Computed values

FeNbSe4 [P-6m2] was studied in DFT-r2SCAN, where its density of states within about 0.2 eV of the Fermi level equals 0.595 states/eV per atom, its spin polarisation near the Fermi level equals 13.34 % and its largest spin moment on one atom equals 2.475 μB. Pd2As [Cmc21] (+0.75% biaxial strain in the (001) plane) was studied in SevenNet-0 (machine-learned potential), where its volume equals 16.1 Å³ per atom. In experiments on unstrained Pd2As (Cmc21), the volume is 14.98 Å³/atom (diffraction). Within DFT-PBE, chalcopyrite CuGaTe2 is found to have a volume of 28.3 Å³ per atom. Within LAK, TiWCo4 [R-3m] is found to have a density of states within about 0.4 eV of the Fermi level of 0.922 states/eV per atom, a spin polarisation near the Fermi level of -19.50 % and a largest spin moment on one atom of 1.895 μB.